Calculated properties

LDA predicts that GeSi2Sn [No. 25] has a mean atomic volume of 23.4 Å^3/atom. PBEsol predicts that ReW [No. 65] ((100) plane strained biaxially by +1%) has a mean atomic volume of 15.3 Å^3/atom. r2SCAN gives cobalt metal (Co) [No. 225] a net magnetization of 1.84 Bohr magnetons per atom. Experimentally, it has a saturation moment per atom of 1.7 μB (fcc, bulk phase value). AM05 predicts that cesium triiodogermanate (CsGeI3) [No. 221] (in the CsSnI3 lattice) has a Hill shear modulus of 7.07 GPa, a polycrystalline Young's modulus (Hill) of 16.75 GPa, an elastic stiffness constant C11 of 20.44 GPa, an elastic stiffness constant C12 of 3.08 GPa and an elastic stiffness constant C44 of 6.16 GPa. CHGNet 0.3.0 (machine-learned potential) predicts that Ga4SiO8 [C2/m] (at 1.5 GPa) has a mean atomic volume of 10.8 Å^3/atom. AM05 predicts that CoCuPt2 [No. 160] (remark: doubtful: it includes the strain energy of another functional's geometry) has an enthalpy of formation of 0.02 eV/atom. SCAN gives an isolated sheet of NbSSe3W a N(E) within ~0.2 eV of E_F of 0.575 states/eV per atom. r2SCAN gives an isolated sheet of zirconium(I) chloride (ZrCl) (+1.6% in-plane biaxial strain) a lowest q = 0 optical phonon frequency ν_opt (minus sign if imaginary) of 97.32 1/cm. LDA gives Ga2InSb3 [No. 156] a bulk modulus of 51 GPa. PBEsol gives D022 tantalum trialuminide [No. 139] (in the TaGa3 lattice) a N(E) within ~0.2 eV of E_F of 0.158 states/eV per atom, a mean Fermi speed of 3.648 10⁵ m/s, a free-carrier plasma energy averaged over all directions of 2.166 eV, a free-carrier plasma energy in the ab plane of 2.053 eV, an intraband plasma energy for polarisation parallel to the c axis of 2.375 eV and a (ρλ)_avg over directions of 46.15 10⁻¹⁶ Ω m². PET-OMat-S (machine-learned potential) predicts that Hf3ZrN4 [C2/m] (+2% uniaxial strain along [001]) has a mean atomic volume of 11.9 Å^3/atom. PET-OMat-S (machine-learned potential) gives cubic O3SrV [No. 221] ((110) plane strained biaxially by -0.5%) a mean atomic volume of 11.9 Å^3/atom. Experimentally, unstrained O3SrV (Pm-3m) has a volume of 11.32 Å³/atom (diffraction). MACE-MPA-0 (machine-learned potential) predicts that AlInGa2O6 [Cm] has a bulk modulus of 138 GPa. PET-OMAD-S (machine-learned potential) predicts that CdO6Sn2Zn [No. 146] (uniaxially strained by -1.5% along [11-20]) has a mean atomic volume of 12.1 Å^3/atom. PET-OMat-S (machine-learned potential) predicts that MoVAl [I4mm] has an elastic stiffness constant C44 of 65.25 GPa, a Poisson's ratio (Voigt–Reuss–Hill average) of 0.322, a polycrystalline longitudinal elastic wave velocity v_l of 6.235 km s⁻¹, a transverse elastic wave velocity in the polycrystal of 3.198 km s⁻¹ and an elastic-constant Debye temperature T_D of 432.9 K. PET-OMat-S (machine-learned potential) gives Ni3In2Sb2 [Cm] (+3% biaxial strain in the (010) plane) an E(ε) − E(0) of 12.26 meV per atom and a mean biaxial stress (tension positive) of 3.354 GPa. CHGNet 0.3.0 (machine-learned potential) gives Ba2NiO6V [No. 123] a bulk modulus of 119 GPa. PBE gives CaMoO6Sr2 [No. 225] a CBM effective mass of 0.88 m_e. r2SCAN gives niobium-three-tin (Nb3Sn) [No. 221] (remark: doubtful) a mean Fermi speed of 3.043 10⁵ m/s. WC predicts that CdS2Zn [No. 186] has a calculated band-gap energy of 1.25 eV. PBE predicts that CoSnTm [No. 62] has an enthalpy of formation of -0.48 eV/atom. HSE06@PBE gives an isolated sheet of BiSbTe3 (-0.75% in-plane uniaxial strain perpendicular to the shortest lattice vector) an EA of 4.02 eV. optB88-vdW predicts that AsP3 [No. 8] (remark: doubtful: it includes the strain energy of another functional's geometry) has an enthalpy of formation of 0.04 eV/atom. SCAN predicts that germanium(II) selenide (GeSe) [No. 216] has a N(E) within ~0.4 eV of E_F of 0.204 states/eV per atom.